First-principles data

## LaNi4Sn (#65)
DFT (r2SCAN) results
theoretical energy gap: 0.00 eV

## KNO2 (#5)
DFT (PBEsol) results
theoretical energy gap: 2.37 eV

## PbCd3TeSSe2 (Cm), on the lattice of PbZn3TeSSe2
WC results
remark: doubtful: a control may not isolate what it is meant to, or may not be quite as described
theoretical energy gap: 1.27 eV

## WN (P63/mmc)
hybrid DFT (HSE06) results
theoretical energy gap: 0.00 eV

## Ca4NPTe (#63)
hybrid DFT (HSE06) results
theoretical energy gap: 1.54 eV

## Ag3Te4V (#215), (110) plane strained biaxially by +2%, remaining dimensions unchanged
hybrid DFT (HSE06) results
theoretical energy gap: 1.32 eV

## ordered NaBr0.75I0.25 (#221)
hybrid DFT (HSE06) results
theoretical energy gap: 5.09 eV

## Tl3BiSe3 (R3m)
TPSSh results
theoretical energy gap: 1.17 eV

## Ca3NAs (P63/mmc)
r2SCAN50 results
theoretical energy gap: 3.35 eV

## HgPbSeTe (#25)
SCAN results
theoretical energy gap: 0.00 eV

## Al2As3Ga (#156)
PBE0-1/3 results
theoretical energy gap: 3.17 eV

## MgZn2S2Te (P3m1)
mBEEF results
theoretical energy gap: 1.22 eV

## ordered Cd0.6Zn0.4Te (#160), under uniaxial strain of -1.5% in the [11-20] direction
vdW-DF-cx results
theoretical energy gap: 0.54 eV
experiment: Cd0.6Zn0.4Te (alloy, F-43m): band gap 1.84 eV (film, 4.5 K, exciton photoluminescence plus binding energy)

## HgMg4Te6Zn (#156), same cell size and shape as Cd4HgZnTe6
hybrid DFT (HSE06) results
theoretical energy gap: 1.42 eV

## HKO (#36)
SOGGA11-X results
theoretical energy gap: 7.43 eV

## Cs2F6Pb (#164)
PBE0 results
theoretical energy gap: 6.73 eV

## ZrNiGeSi (Pmn21)
PBEsol+DMFT results
theoretical energy gap: 0.00 eV

## Br2I4InRb2Sc (#2)
DFT (r2SCAN) results
theoretical energy gap: 2.22 eV

## BiCa4ISe2 (#139), same cell size and shape as Ca4BiTe2I
DFT (LDA) results
theoretical energy gap: 1.11 eV

## alpha-cristobalite GeO2 (#92)
hybrid DFT (HSE06) results
theoretical energy gap: 5.45 eV
experiment: GeO2 (amorphous): optical gap 5.63 eV

## AgAl2C2Cl8CuO2 (#1), under uniaxial strain of -1.5% in the [010] direction
HSE06+D3(BJ) results
theoretical energy gap: 5.45 eV

## AuCu6Zn (#123), same cell size and shape as NiCu6Zn
TPSS results
theoretical energy gap: 0.00 eV

## Hf2N2S (#71)
DFT (r2SCAN) results
theoretical energy gap: 2.51 eV

## Hf2Ti (#65)
r2SCAN+SOC results
theoretical energy gap: 0.00 eV